Calculations on In2Al3As4Sb in #160 with PBE0 yield a theoretical E_g^dir of 1.702 eV.
With PET-MAD-S 1.6 (machine-learned potential), we obtain for orthorhombic WP a volume per atom of 14.5 Å^3/atom. Experiment gives it a volume of 14.39 Å³/atom (diffraction).
With Stillinger-Weber (force field), we obtain for Cd2HgZnTe4 in #156 a C44 of 15.73 GPa, a ν (Hill average) of 0.321, a longitudinal acoustic velocity (polycrystalline average) of 3.311 km s⁻¹, a transverse elastic wave velocity in the polycrystal of 1.700 km s⁻¹ and a Debye temperature from elastic wave velocities of 177.9 K.
Calculations on RhPtAs in #216 with AM05 yield a lowest zone-centre optic mode frequency (negative when imaginary) of 165.7 cm⁻¹.
Calculations on BaIrGeO6 in #149 with GGA-PBEsol (remark: not the ground state; doubtful) yield a formation energy from the elements of -1.61 eV per atom.
With HSE, we obtain for CaS in #194 a theoretical band gap E_g of 3.65 eV. Experimentally, CaS (Fm-3m) has a band gap of 4.4 eV.
Calculations on In5Ga2As3Bi4 in #160 with PET-MAD-S 1.6 (machine-learned potential) yield a C44 of 20.15 GPa, a ν (Hill average) of 0.289, a longitudinal acoustic velocity (polycrystalline average) of 3.307 km s⁻¹, a transverse elastic wave velocity in the polycrystal of 1.802 km s⁻¹ and a Debye temperature from elastic wave velocities of 188.1 K.
Calculations on ScGeNO2 in #74 with GGA-PBEsol yield a theoretical band gap E_g of 1.16 eV.
With r²SCAN, we obtain for Al2PAs in #160 a volume per atom of 21.6 Å^3/atom.
Calculations on Mg3Cu2Ag3 in #189 with SevenNet-0 (machine-learned potential) yield a formation energy from the elements of -0.13 eV per atom.
With DFT-LDA, we obtain for Ba2LaRuO6 in #148 (remark: not the ground state) a largest local spin magnetic moment μ_spin of 1.841 μB. As measured, Ba2LaRuO6 (P-1) has an ordered moment of 1.96 μB (powder, for Ru, neutron diffraction).
With r²SCAN, we obtain for GaAlAsSb in #156 a lattice parameter along the a axis of 4.172 Å, a lattice parameter c of 13.75 Å, a density ρ of 4.700 g/cm3 and an average nearest-neighbor distance of 2.528 Å.
With DFT-LDA, we obtain for Cd3SnSe4 in #121 (remark: without LO-TO splitting) a top zone-centre optical mode of 185 cm⁻¹.
Calculations on MoPt2Au in #123 with HSE12s yield a volume per atom of 15.6 Å^3/atom.
Calculations on HfSi2GeO8 in #35 with MACE-MPA-0 (machine-learned potential) yield a Voigt–Reuss–Hill shear modulus of 150.7 GPa, an E_Hill of 374.1 GPa, a ν (Hill average) of 0.242, a longitudinal acoustic velocity (polycrystalline average) of 8.347 km s⁻¹, a transverse elastic wave velocity in the polycrystal of 4.872 km s⁻¹ and a Debye temperature from elastic wave velocities of 759.9 K.
With LMBJ, we obtain for AlSnTe3 in #162 (biaxially strained by +2% in the (0001) plane) a theoretical E_g^dir of 0.964 eV.
With vdW-DF-cx, we obtain for Ti2VNi in #123 a formation energy from the elements of -0.21 eV per atom.
With HSE, we obtain for YMnSi in #129 (remark: doubtful) a lowest zone-centre optic mode frequency (negative when imaginary) of 133.2 cm⁻¹.
With r²SCAN, we obtain for Ag3Cu2 in #69 a lattice parameter along the a axis of 4.010 Å, a b lattice parameter of 4.016 Å, a lattice parameter c of 18.59 Å, a density ρ of 9.996 g/cm3, an average nearest-neighbor distance of 2.632 Å and a mean bond length at the Ag site for 12-fold coordination of 2.846 Å.
With HSE, we obtain for AgCoSe2 in #122 a density of states N(E) averaged over approximately E_F ± 0.2 eV of 0.314 states/eV per atom, a spin polarisation of the electronic states near the Fermi level of -63.80 % and a largest local spin magnetic moment μ_spin of 2.616 μB.
Calculations on MgCdZnTeO6 in #146 with r²SCAN yield a density ρ of 6.267 g/cm3, an average nearest-neighbor distance of 1.982 Å, a lattice parameter along the a axis of 5.279 Å, a lattice parameter c of 14.02 Å and an average nearest-neighbor distance at the 6-coordinate Te site of 1.935 Å.
Calculations on zinc-blende BN (biaxially strained by +0.8% in the (110) plane) with r²SCAN yield a density ρ of 3.445 g/cm3, an average nearest-neighbor distance of 1.567 Å, a distance from boron to the closest atom in its first coordination shell of 1.567 Å, a d_max from B to its first coordination shell of 1.577 Å and an ε_⊥ (normal to the (110) plane) of -0.168 %. Experimentally, unstrained BN (zincblende, F-43m) has a density of 3.45 g/cm³ (298 K).
With MS0, we obtain for Ba2Bi2O2TeS2 in #12 a conduction-band effective mass of 0.36 mₑ.
Calculations on Sr2ZnO3 in #62 (+2% (100) biaxial strain, out-of-plane dimension fixed) with PBE0 yield a theoretical E_g^dir of 4.779 eV.
Calculations on Cs2Ba2AsSb in P4mm (at 1 GPa) with r²SCAN (remark: without LO-TO splitting) yield a top zone-centre optical mode of 125 cm⁻¹.
Calculations on NiPtF6 in #148 (biaxially strained by -0.75% in the (10-10) plane) with PBEsol+U yield a total magnetic moment per atom of 0.25 μ_B/atom. In the lab, unstrained NiPtF6 (LiSbF6 type, R-3) shows a saturation moment per atom of 0.136 μB (4.2 K, magnetization vs 1/H).
Calculations on tetragonal BiOI with HSE06+D3(BJ) (remark: doubtful: it includes the strain energy of another functional's geometry) yield a formation energy from the elements of -1.18 eV per atom.
With AM05, we obtain for Hg3In3As2PSe3 in Cm (+1.5% biaxial strain in the (010) plane) a volume per atom of 29.1 Å^3/atom.
Calculations on RbLi2SbBr6 in R-3 (-1.6% biaxial strain in the (0001) plane) with vdW-DF-cx yield an energy relative to the unstrained structure of 1.993 meV per atom and an average in-plane normal stress (+ tensile, − compressive) of -0.653 GPa.
With HSE, we obtain for TaTiSi2 in #38 a formation energy from the elements of -0.67 eV per atom.
Calculations on TiSnS2Se2 in #6 (at p = 2 GPa) with HSE06+D3(BJ) yield a theoretical band gap E_g of 0.00 eV.
Calculations on PdS in P42/mmc with GGA-PBEsol yield a volume per atom of 18.4 Å^3/atom. In the lab, PdS (P42/m) shows a volume of 17.07 Å³/atom (diffraction).